Computed values

monoclinic MgSiPAs(010) slab in Cc, 4.1 Å thick film
functional: SCAN
calculated band gap: 1.55 eV

monoclinic CsAuSe$_3$(001) slab in C2/c, 14.1 Å thick film
functional: PBEsol+D3(BJ)
calculated band gap: 1.50 eV

TiRhCu in Cmcm
functional: GGA-PBEsol
calculated band gap: 0.00 eV

MgSbSe2Br in C2/m
functional: HISS+SOC
calculated band gap: 2.42 eV

TiPd, film with its surfaces parallel to the (010) planes, roughly 11 angstroms thick, using the ordered phase's crystallographic axes, outermost palladium atoms replaced by gold
functional: HISS
calculated band gap: 0.00 eV

Sc2ZnAl2 in P4/mbm
functional: HSE12s
calculated band gap: 0.00 eV

monoclinic Sc$_8$P$_2$As$_2$BiSb$_3$ in C2/m
functional: HSE
calculated band gap: 0.00 eV

trigonal ordered Mg$_{0.5}$Cd$_{0.5}$S$_{0.5}$Se$_{0.5}$(11$\bar{2}$0) slab in P3m1, 4.2 Å thick film
functional: HSE12
calculated band gap: 4.05 eV

orthorhombic ordered Cd$_{0.2}$Zn$_{0.8}$Se$_{0.8}$Te$_{0.2}$(100) slab in Imm2, 8.2 Å thick film
functional: HSE
calculated band gap: 2.43 eV

orthorhombic Sr$_2$SnO$_4$(110) slab in Cmce, 7.8 Å thick film
functional: r²SCAN+D3(BJ)
calculated band gap: 2.97 eV
measured: bulk Sr2SnO4 (Cmce): optical gap 4.6 eV (roughly, at an unstated temperature, by optical absorption)

ScTe$_4$, film with its surfaces parallel to the (100) planes, about 13 Å thick, with selenium in place of the outermost tellurium
functional: HSE12s+SOC
calculated band gap: 0.00 eV

CoCu2 in Fm-3m, (111) surface, 6.3 Å film
functional: GGA-PBEsol
calculated band gap: 0.00 eV